Simulation summary

Q: What does DFT (LDA) give for Cl$_4$Zr in P2/c?
A: The computed band-gap energy is 3.23 eV.

Task: estimate the DFT-PBE result for the (100) surface of LaSi2NbO8 in I-4m2 (6.9 Å film).
Answer: computed band-gap energy 2.52 eV

Q: What does HSE06@PBE give for the (010) AlIn$_2$P$_3$ surface in Imm2 (18.2 Å slab)?
A: The computed band-gap energy is 1.87 eV.

Task: estimate the HSE06@PBE result for the (100) surface of Rb2S3 in Cmc21 (3.8 Å film).
Answer: computed band-gap energy 2.51 eV

Task: estimate the DFT-HSE06 result for the (11$\bar{2}$0) Al$_2$NP surface in P3m1 (8.7 Å slab).
Answer: computed band-gap energy 1.96 eV

Task: estimate the rSCAN result for Al$_2$GaInN$_4$ in Pm.
Answer: computed band-gap energy 2.17 eV

Q: What does r2SCAN+rVV10 give for the (010) NiSb$_2$ surface in Pnnm (15.7 Å slab)?
A: The computed band-gap energy is 0.00 eV.

Q: What does DFT-PBE give for the (100) MnNaP surface in P4/nmm (7.4 Å slab)?
A: The computed band-gap energy is 0.00 eV.

Q: What does DFT-r2SCAN give for ScIn5Y2N8 in Pm?
A: The computed band-gap energy is 1.26 eV.

Task: estimate the DFT-HSE06 result for ordered AlP$_{0.25}$As$_{0.75}$ in Pmm2.
Answer: computed band-gap energy 2.09 eV

Task: estimate the rSCAN result for the (0001) surface of In2S3 in R-3c (8.8 Å film).
Answer: computed band-gap energy 2.19 eV
In the lab, bulk In2S3 (I41/amd) shows a band gap of 2.12 eV (powder, optical characterisation).

Task: estimate the HSE06@PBE result for the (10$\bar{1}$0) wurtzite AsGa surface in P6$_3$mc (6.9 Å slab).
Answer: computed band-gap energy 1.71 eV
In experiments on bulk AsGa (zincblende, F-43m), the band gap is 1.43 eV.

Task: estimate the DFT-PBE result for GeHfSi$_3$Ti$_3$ in Pm.
Answer: computed band-gap energy 0.00 eV

Task: estimate the PBE+D3(BJ) result for beta-N$_4$Si$_3$.
Answer: computed band-gap energy 4.31 eV
Experimentally, N4Si3 (amorphous) has a band gap of 5.0 eV (stoichiometric).

Q: What does PBEsol+D3(BJ) give for the (100) surface of stishovite (SiO2) in P42/mnm (10.5 Å film)?
A: The computed band-gap energy is 4.70 eV.
In experiments on bulk SiO2 (P42/mnm), the optical gap is 8.75 eV (single crystal, 290 K, optical absorption threshold).

Task: estimate the DFT-PBEsol result for the (010) CN$_2$Nb$_2$Ta surface in Imm2 (6.6 Å slab).
Answer: computed band-gap energy 0.00 eV

Task: estimate the HSE06@PBE result for AsO$_4$P in Pnma.
Answer: computed band-gap energy 6.48 eV

Task: estimate the DFT (LDA) result for the (11-20) surface of SnSi2Ge3 in P3m1 (8.2 Å film, hydrogen-capped).
Answer: computed band-gap energy 1.02 eV

Task: estimate the WC result for the (111) surface of Ag in Fm-3m (7.2 Å film).
Answer: computed band-gap energy 0.00 eV
When bulk Ag (Fm-3m) is measured, the band gap is 0 eV (a metal, no gap).

Task: estimate the DFT-r2SCAN result for the (10-11) surface of AlB2-type NbB2 in P6/mmm (16.6 Å film).
Answer: computed band-gap energy 0.00 eV
When bulk NbB2 (P6/mmm) is measured, the band gap is 0 eV (a metal, no gap).

Q: What does r2SCAN+D3(BJ) give for a two-dimensional structure of InTe in R3m (3-layer)?
A: The computed band-gap energy is 1.19 eV.
As measured, InTe (P63/mmc) has a band gap of 1.8 eV (film, 2 layers, scanning tunnelling spectroscopy).

Q: What does DFT-PBE give for ordered In$_{0.5}$Al$_{1.5}$O$_3$ in Cm?
A: The computed band-gap energy is 3.20 eV.

Q: What does HSE06@PBE give for the (11$\bar{2}$0) ordered In$_{0.75}$Al$_{0.25}$P surface in P3m1 (10.2 Å slab)?
A: The computed band-gap energy is 2.17 eV.
In the lab, In0.75Al0.25P (alloy, P63mc) shows a band gap of 2.05 eV (nanostructure, 300 K, cathodoluminescence).

Q: What does DFT-HSE06 give for the (001) CsGaS$_2$-mC16 surface (5.5 Å slab)?
A: The computed band-gap energy is 3.80 eV.

Q: What does DFT-r2SCAN give for the (0001) rh-In$_2$O$_3$ surface (7.4 Å slab)?
A: The computed band-gap energy is 2.08 eV.
Experiment gives bulk In2O3 (corundum (α), R-3c) an optical gap of 3.7 eV.

Q: What does rVV10 give for Ge$_2$O$_{12}$Si$_3$Zr in P1?
A: The computed band-gap energy is 4.22 eV.

Task: estimate the HSE06@PBE result for Al$_2$GaN$_8$Nb$_3$ in Pm.
Answer: computed band-gap energy 1.98 eV

Task: estimate the DFT-HSE06 result for a film, in (11$\bar{2}$0) orientation, of CY$_2$ (~7 Å thick, outermost Y replaced by Ti).
Answer: computed band-gap energy 0.00 eV

Q: What does DFT (LDA) give for HfS$_4$Sn in P2/m?
A: The computed band-gap energy is 0.00 eV.

Q: What does WC give for zinc-blende AlP?
A: The computed band-gap energy is 1.46 eV.
Measurements on AlP (F-43m) find a band gap of 2.5 eV (4 K, excitonic edge of the indirect gap).

Task: estimate the DFT-PBE result for GeSiO4 in Cmmm.
Answer: computed band-gap energy 3.07 eV

Q: What does PBE+D3(BJ) give for I$_4$S$_3$Sb$_4$Se in Pm?
A: The computed band-gap energy is 1.41 eV.